{"compound": "GeSi7", "space_group": "R-3m, #166", "system": "biaxial ε_∥ = +1.6%, (0001) plane", "method": "hybrid DFT (HSE06)", "density of states within about 0.2 eV of the Fermi energy [states/eV per atom]": 0.376, "strain energy [meV atom⁻¹]": 5.613, "mean biaxial stress (tension positive) [GPa]": 2.458}
{"compound": "NbPb2 intermetallic", "space_group": "Fddd, #70", "method": "SevenNet-l3i5 (machine-learned potential)", "formation energy [eV atom⁻¹]": 0.18}
{"compound": "Li7Mn5O12 (lithium manganese oxide)", "space_group": "P2/m, #10", "system": "biaxial ε_∥ = -2%, (100) plane", "method": "MACE-MPA-0 (machine-learned potential)", "strain energy [meV atom⁻¹]": 7.377, "mean biaxial stress (tension positive) [GPa]": -6.481}
{"compound": "Na2MgZnF6", "space_group": "R3", "method": "evGW0@r2SCAN", "calculated E_g^dir [eV]": 10.34}
{"compound": "TaMo6", "space_group": "R-3m", "method": "PET-MAD-S 1.6 (machine-learned potential)", "θ_D from elastic constants [K]": 379.8}
{"compound": "AuInS2", "space_group": "I-42d", "method": "OFR2", "remark": "doubtful: it includes the strain energy of another functional's geometry", "formation energy [eV atom⁻¹]": -0.36}
{"compound": "Fe2Ga2Te5", "space_group": "P-3m1", "method": "r2SCAN+rVV10", "remark": "not the ground state", "total magnetic moment per atom [μ_B/atom]": 0.81}
{"compound": "Pd2AuTe6 (palladium gold telluride)", "space_group": "P-31m, #162", "method": "r2SCAN-L", "density of states within about 0.2 eV of the Fermi energy [states/eV per atom]": 0.534}
{"compound": "MnCo2Sn", "space_group": "Fm-3m", "system": "+1.5% biaxial strain in the (111) plane", "method": "hybrid DFT (HSE06)", "density of states within about 0.2 eV of the Fermi energy [states/eV per atom]": 0.612, "spin polarisation in the vicinity of the Fermi level [%]": -55.22, "maximum local spin moment [Bohr magnetons]": 3.835, "experiment": "unstrained MnCo2Sn (L2_1, Fm-3m): ordered moment = 4 μB (for Mn)"}
{"compound": "C7H6N4Se3", "space_group": "P-1, #2", "method": "AK13", "calculated E_g^dir [eV]": 2.079}
{"compound": "α-TeO2", "space_group": "P4_12_12, #92", "system": "biaxial ε_∥ = +1%, (001) plane", "method": "hybrid DFT (HSE06)", "average volume per atom [Å³ per atom]": 15.4, "experiment": "unstrained TeO2 (P41212): volume = 14.70 Å³/atom (diffraction)"}
{"compound": "Ir2Ni intermetallic", "space_group": "P-3m1, #164", "system": "biaxial ε_∥ = -0.75%, (11-20) plane", "method": "hybrid DFT (HSE06)", "calculated bandgap [eV]": 0.00}
{"compound": "CoCu6Al7 intermetallic", "space_group": "P2/m, #10", "method": "DFT (r2SCAN)", "average volume per atom [Å³ per atom]": 12.6}
{"compound": "SiC", "space_group": "P3m1, #156", "method": "DFT (r2SCAN)", "calculated E_g^dir [eV]": 3.281, "experiment": "SiC (3C, F-43m): smallest direct gap = 6.0 eV (298 K)"}
{"compound": "Cr2WCo5 intermetallic", "space_group": "Cmmm, #65", "method": "SOGGA", "average volume per atom [Å³ per atom]": 10.8}
{"compound": "Ba5Mn5O13", "space_group": "P4/m", "system": "on the lattice of Sr5Mn5O13", "method": "DFT (r2SCAN)", "calculated bandgap [eV]": 0.00}